trigonal ThInLiCl₆ (space group P3̄1c, no. 163) / r2SCAN+rVV10 / atomic volume: 30 Å³/atom
Nb2SbO6 (space group C2/c) / r²SCAN / atomic volume: 13 Å³/atom
beta-brass (CuZn) (space group Pm-3m) / r²SCAN / atomic volume: 12 Å³/atom; vs expt.: volume = 12.77 Å³/atom (diffraction)
tetragonal ZrCd₂F₈ (space group I4̄2m, no. 121) / r²SCAN / atomic volume: 13 Å³/atom
full-Heusler ZrFe₂Si / r²SCAN / atomic volume: 13 Å³/atom
ScTaIr2 (space group Pm) / r²SCAN / atomic volume: 16 Å³/atom
triclinic C₉H₁₀O₄ (space group P1, no. 1) / r2SCAN+rVV10 / atomic volume: 9 Å³/atom; vs expt.: volume = 9.19 Å³/atom (293 K, diffraction)
triclinic Co₂Y₁₃ (space group P1̄, no. 2) / r²SCAN / atomic volume: 31 Å³/atom
orthorhombic Ga₅ZnNi₆ (space group Cmmm, no. 65) / r²SCAN / atomic volume: 12 Å³/atom
orthorhombic CuNiHf (space group Cmcm, no. 63) / r²SCAN / atomic volume: 14 Å³/atom
triclinic AuLa₇Br₁₂ (space group P1̄, no. 2) / r2SCAN+rVV10 / atomic volume: 35 Å³/atom
tetragonal Pt₄Pd₄Sb (space group I4/mmm, no. 139) / r²SCAN / atomic volume: 16 Å³/atom
triclinic In₂RhCoLa₆ (space group P1̄, no. 2) / r²SCAN / atomic volume: 32 Å³/atom
Ba6IrPd2Au (space group R3) / r²SCAN / atomic volume: 40 Å³/atom
orthorhombic PaO₂Cl (space group Cmcm, no. 63) / r2SCAN+rVV10 / atomic volume: 20 Å³/atom
hexagonal Ga₄Pt₆Ca (space group P6̄m2, no. 187) / r²SCAN / atomic volume: 16 Å³/atom
monoclinic FeMg₃O₄ (space group C2/m, no. 12) / r2SCAN+U / atomic volume: 10 Å³/atom
monoclinic ordered La₃GeTe₁.₅Se₀.₅ (space group C2/m, no. 12) / r2SCAN+rVV10 / atomic volume: 32 Å³/atom
hexagonal ZnFe₆Ge₆ (space group P6/mmm, no. 191) / r²SCAN / atomic volume: 14 Å³/atom
tetragonal Au₂BaSiTe₄ (space group I4̄2m, no. 121) / r2SCAN+rVV10 / atomic volume: 31 Å³/atom
Y3Ag3HfSe8 (space group R-3m) / r2SCAN+rVV10 / atomic volume: 25 Å³/atom
tetragonal Pd₉Zr₂Y (space group P4/mmm, no. 123) / r²SCAN / atomic volume: 16 Å³/atom
C32H28Cl4CuN6O2 (space group P-1) / r2SCAN+rVV10 / atomic volume: 11 Å³/atom
orthorhombic Fe₄Sr₄O₁₁ (space group Pnnm, no. 58) / r2SCAN+U / atomic volume: 12 Å³/atom; vs expt.: Fe4Sr4O11 (Cmmm): volume = 12.17 Å³/atom (diffraction)
monoclinic Sc₃La₂Si₄ (space group P2₁/c, no. 14) / r²SCAN / atomic volume: 22 Å³/atom
tetragonal NiTiGe₂ (space group P4/nmm, no. 129) / r²SCAN / atomic volume: 14 Å³/atom
orthorhombic TlRb₃Sb₂ (space group Ibam, no. 72) / r2SCAN+rVV10 / atomic volume: 43 Å³/atom
tetragonal FeNaRb₂OF₅ (space group I4mm, no. 107) / r2SCAN+U / atomic volume: 15 Å³/atom
rhombohedral Zn₂Mg₂BaGe₂ (space group R3̄m, no. 166) / r²SCAN / atomic volume: 22 Å³/atom
tetragonal Zn₄RhBa₂ (space group I4/mmm, no. 139) / r²SCAN / atomic volume: 29 Å³/atom
monoclinic Ag₂RhSr₈ (space group C2/m, no. 12) / r2SCAN+rVV10 / atomic volume: 43 Å³/atom
Tl3USn2S6 (space group C2/m) / r2SCAN+rVV10 / atomic volume: 27 Å³/atom